First-principles data

Crystal; Symmetry; Case; expt.; Method; Remark; Result
In5NP4; R3m, rhombohedral; -; -; GFN1-xTB (tight binding); -; volume 25 Å³/atom
WHf2C3; I4/mmm, tetragonal; -; -; WC; -; energy of formation -0.7 eV/atom
calcium magnesium silicide; P4/nmm, tetragonal; -; -; PET-OMAD-S (machine-learned potential); -; "elastic constant C44 37.28 GPa; Poisson's ratio (Hill average) 0.192; longitudinal speed of sound in a polycrystal 6.626 km/s; transverse speed of sound in a polycrystal 4.093 km/s; elastic Debye temperature 474.6 K"
lead ferrotantalate; Fm-3m, cubic; spin-polarized, FM; -; r2SCAN meta-GGA; -; "lattice constant a 8.000 Å; density 9.692 g/cm³; mean distance to the nearest neighbour 2.156 Å"
oxygen; P3221, trigonal; -; O2 (γ, cubic, Pm-3n): density = 1.32 g/cm³ (48 K, X-ray); r2SCAN+D3(BJ); -; "density 2.294 g/cm³; mean distance to the nearest neighbour 1.431 Å; lattice constant c 3.064 Å; mean distance from the O site to its 2 nearest neighbours 1.431 Å"
spinel CdIn2O4; Fd-3m; -; volume = 13.75 Å³/atom (diffraction); RPBE; -; volume 15 Å³/atom
ordered MgTi0.5Zr0.5O3; P4/mcc, tetragonal; -; -; r2SCAN meta-GGA; doubtful: it includes the strain energy of another functional's geometry; energy of formation -3.0 eV/atom
SnSSe; -; sheet, +2.25% uniaxial strain in its plane, at right angles to a shortest lattice vector, other dimensions held; -; DFT (PBE); -; "mean distance to the nearest neighbour 2.658 Å; height between the outermost atoms 3.263 Å; shortest distance from S to its first shell of neighbours 2.613 Å; longest distance from S to its first shell of neighbours 2.650 Å"